Simulation summary

PET-MAD-S 1.6 (machine-learned potential) predicts that Br6CaGe (Fm-3m) has a Hill-averaged shear modulus GH of 6.72 GPa, a Young's modulus (Voigt–Reuss–Hill average) of 18.42 GPa, an elastic modulus C11 of 55.62 GPa, an elastic modulus C12 of 7.75 GPa, an elastic modulus C44 of 1.77 GPa and a Voigt-Reuss-Hill Poisson ratio ν_VRH of 0.370. r2SCAN+rVV10 predicts that CaH2Se2 (P-3m1) has a Hill-averaged shear modulus GH of 8.55 GPa, a Young's modulus (Voigt–Reuss–Hill average) of 22.15 GPa, an elastic modulus C11 of 36.15 GPa, an elastic modulus C12 of 22.02 GPa and an elastic modulus C13 of 8.65 GPa. HSE06 hybrid DFT gives TaGe (tantalum germanide) (Cmmm) a density of states within about 0.4 eV of the Fermi energy of 0.638 states/eV per atom. GGA-PBEsol predicts that AlAs2In3Sb2 (P-4m2) (uniaxial [100] strain of +3.6%) has an energy relative to the unstrained structure of 6.922 meV/atom and a stress along the uniaxial loading direction (positive for tension) of 2.225 GPa. PET-OMAD-S (machine-learned potential) gives Ga5Al2N7 (gallium aluminum nitride) (Imm2) (Imm2 ordering, 29% unlike pairs) (remark: without LO-TO splitting) a highest-frequency Γ mode without LO–TO splitting of 749 cm^-1. MACE-MPA-0 (machine-learned potential) gives CoPdNi3 (Imm2) a V/N of 11.9 Å^3/atom. r2SCAN meta-GGA gives ClO3RbU (P2_1/m) (uniaxially strained by +3% along [100], zero transverse strain) (remark: without LO-TO splitting) a highest-frequency Γ mode without LO–TO splitting of 834 cm^-1. GGA-PBEsol predicts that BaSrLaFeO6 (F-43m) (remark: not the ground state) has an enthalpy of formation of -2.48 eV/atom. evGW0@r2SCAN gives SSe2TeW2 (P3m1) (-0.8% (0001) biaxial strain) a calculated energy band gap of 1.30 eV. r2SCAN meta-GGA predicts that Nb2InO6 (niobium indium oxide) (C2/m) (at 8 GPa) has a lattice parameter a of 9.873 Å, a unit-cell edge length b of 3.739 Å, a cell length c of 6.797 Å, a density of 5.872 g/cm^3, a mean nearest-neighbor separation of 1.918 Å and a distance from niobium to the closest atom in its first coordination shell of 1.875 Å. HSE06@PBE predicts that K2PtI6 (potassium platinum iodide) (P4/mnc) has a calculated energy band gap of 1.35 eV. Experimentally, K2PtI6 (P4/mnc) has an optical gap of 1.36 eV (powder). GW (G0W0 from HSE06) gives In8P7Sb (P-4m2) (keeping the In8As7Sb lattice) a calculated energy band gap of 0.53 eV. r2SCAN meta-GGA gives intermetallic WCoNiCu (Pmmm) a bulk modulus B of 250 GPa. GGA-PBEsol gives intermetallic Hf3IrCu2Al3 (P-62m) (at 12 GPa) a density of states within about 0.2 eV of the Fermi energy of 0.660 states/eV per atom. GGA-PBEsol gives intermetallic Ti2Ga (Cmcm) a V/N of 15.8 Å^3/atom. In the lab, Ti2Ga (P63/mmc) shows a volume of 16.15 Å³/atom (diffraction). GGA-PBEsol predicts that PbSSnTe (P2_1/m) has a V/N of 28.1 Å^3/atom.